DFT results

MACE-MPA-0 (machine-learned potential) predicts that CoNiAl in P3m1 (-2.25% biaxial strain in the (10-10) plane) has a volume of 12 A^3/atom. DFT (PBEsol) gives Pd<sub>2</sub>Ni<sub>2</sub>SiGe<sub>3</sub> in No. 6 (+3% strain applied along the [100] axis) a volume of 14 A^3/atom. In experiments on SiC (R3m), the volume is 10.34 Å³/atom (51-layer polytype, diffraction). EDIP (force field) predicts that 51R-SiC in R3m has a volume of 10 A^3/atom. DFT (PBEsol) gives intermetallic Pt<sub>2</sub>Al<sub>9</sub> in No. 14 (+1.5% equibiaxial strain in (001)) a volume of 17 A^3/atom.